HSE06+D3 predicts that ZnTiN2 (space group Pna21) has a calculated band-gap energy of 3.60 eV.

r²SCAN+rVV10 gives the sodium tin telluride NaSn4Te5 (space group Immm, orthorhombic) a compression modulus of 42 GPa.

Experiment gives MgO (Fm-3m) a volume of 9.34 Å³/atom (diffraction). r²SCAN+U+rVV10 predicts that MgO (magnesium monoxide) has a volume per atom of 9.2 Å³/atom.

Boltzmann equation in PET-MAD, on a structure that the potential relaxed and DFT didn't gives the yttrium gallium selenide Y2GaSe (space group Cmcm, orthorhombic) (temperature: 300, grain: 20) (remark: without scattering by electrons; metallic, and in good metals electrons carry most of the heat; the lattice part leaves out scattering by electrons, so may be too high) a phononic thermal conductivity κph parallel to the crystallographic b axis at 300 K from the BTE with a machine learning potential (MLP) of 4.21 W/(m·K), a κL along c at 300 K (MLIP-BTE) of 10.96 W/(m·K) and an average lattice thermal conductivity at 300 K for a grain size of 20 nm (BTE, machine-learning potential) of 3.88 W/(m·K).

r2SCAN meta-GGA gives BrCs3Mo2O7 (space group P6_3/mmc, hexagonal) a net magnetization of 0.00 Bohr magnetons per atom.

r2SCAN meta-GGA gives the rhodium silicide Rh2Si (space group Pnma, orthorhombic) a compression modulus of 242 GPa.

G₀W₀@r²SCAN (with r²SCAN's spin-orbit coupling added) predicts that the magnesium mercury selenide MgHgSe2 (space group I-42d, tetragonal) has a calculated difference between the direct and fundamental band gaps (G0W0+SOC) of 0.00 eV.

r2SCAN meta-GGA gives the (001) facet of scandium titanium nitride ScTi4N4 (space group I4/m, tetragonal) a WF of 2.76 eV.

r²SCAN+rVV10, from the optical spectrum gives CO5Ti4 (space group C2/m, monoclinic) a Drude plasma frequency of 2.53 eV.

r2SCAN meta-GGA predicts that the (10-11) facet of barium bismuth oxide BaBi2O6 (space group P-31m, trigonal) has a γ_surf of 0.71 J m⁻².

r2SCAN meta-GGA predicts that the (10-12) facet of aluminum hafnium nitride AlHf3N2 (space group P6_3/mmc, hexagonal) has a γ_surf of 2.04 J m⁻².

r2SCAN meta-GGA predicts that intermetallic Co2Al9 (space group P2_1/c, monoclinic) has a compression modulus of 116 GPa.